Simulation summary

## FeSi-type RuGe, germanium-site chlorine (ClGe), sublattice concentration 1/16
HSE06 results
remark: doubtful: a hybrid seldom loses a moment, so this one has probably kept a false state from its start
calculated widest gap near the Fermi level: 0.372 eV
calculated gap between filled and empty levels: 0.000 eV
net spin moment of the cell: 0.000 μB
largest spin moment on one atom: 0.000 μB
experiment: undoped RuGe (B20 cubic, P213): band gap 0.15 eV (ceramic, electrical resistivity)

## MoAl₄ in #8
optB86b-vdW results
density of states within about 0.4 eV of the Fermi level: 0.370 states/eV per atom